DFT results

Formula, Space group, Functional, Volume [Å³ per atom], measured
orthorhombic SrLaPd, "Cmcm, No. 63", r2SCAN+rVV10, 34.5, -
GaAlSb2, R3m, r2SCAN+rVV10, 28.8, -
orthorhombic yttrium nickelate perovskite, -, DFT (r2SCAN), 10.5, -
triclinic Ni7(PO4)6, "P-1, No. 2", r2SCAN+U, 10.6, -
Heusler Co2FeGe, "Fm-3m, No. 225", DFT (r2SCAN), 11.6, -
orthorhombic Tb2Rh3Ga5, "Ibam, No. 72", DFT (r2SCAN), 17.6, -
tetragonal Mn2ZnGa, "I4/mmm, No. 139", DFT (r2SCAN), 14.1, -
orthorhombic strontium hydride, -, DFT (r2SCAN), 14.8, "volume = 14.93 Å³/atom (293 K, diffraction)"
triclinic Fe32O35, "P1, No. 1", r2SCAN+U, 10.5, -
monoclinic Ba2SrY2Cu2PtO10, "C2/m, No. 12", r2SCAN+U, 14.0, -
monoclinic V2O3(SO4)2, "C2/c, No. 15", r2SCAN+rVV10, 11.9, V2O3(SO4)2 (P21/c): volume = 13.47 Å³/atom (diffraction)
orthorhombic (BrOF2)(PF6), "Pna2_1, No. 33", r2SCAN+rVV10, 13.1, -
monoclinic strontium dialuminate, "C2/c, No. 15", DFT (r2SCAN), 13.1, volume = 13.03 Å³/atom (diffraction)
MgAl4O7, C2/c, DFT (r2SCAN), 11.3, -
trigonal CaAg2Te2, "P-3m1, No. 164", DFT (r2SCAN), 27.6, -
monoclinic Y(OH)2Cl, "P2_1/m, No. 11", r2SCAN+rVV10, 11.6, -
fcc silver, -, DFT (r2SCAN), 17.3, volume = 17.06 Å³/atom (diffraction)
orthorhombic ScTaC, "Pmmn, No. 59", DFT (r2SCAN), 15.4, -
monoclinic TiV2O4, "C2/m, No. 12", hybrid DFT (HSE06), 10.4, -
Fe3Co5, Cmmm, OFR2, 11.0, -
hexagonal HoMn6Sn6, "P6/mmm, No. 191", DFT (r2SCAN), 19.2, -
orthorhombic LuMnPb2, "Pbam, No. 55", DFT (r2SCAN), 24.0, -
tetragonal HfPd7As2, "I4/mmm, No. 139", r2SCAN+rVV10, 16.2, -
OsGe, P213, DFT (r2SCAN), 14.7, -
WO3, P4/nmm, DFT (r2SCAN), 13.9, volume = 13.83 Å³/atom (diffraction)
tetragonal Tm5RuIn4, "P4/mmm, No. 123", DFT (r2SCAN), 23.9, -
rhombohedral Cs6Na2MnW6O24·12H2O, "R-3m, No. 166", r2SCAN+U+rVV10, 13.0, -
orthorhombic La3InO6, "Cmc2_1, No. 36", DFT (r2SCAN), 16.5, -
CaCu2P2, I4/mmm, DFT (r2SCAN), 15.5, -
MgHgSeS, R3m, r2SCAN+rVV10, 25.7, -
Nb4FeP, P4/nbm, DFT (r2SCAN), 15.8, -
cubic HfVF6, "Fm-3m, No. 225", r2SCAN+U, 16.9, volume = 16.25 Å³/atom (diffraction)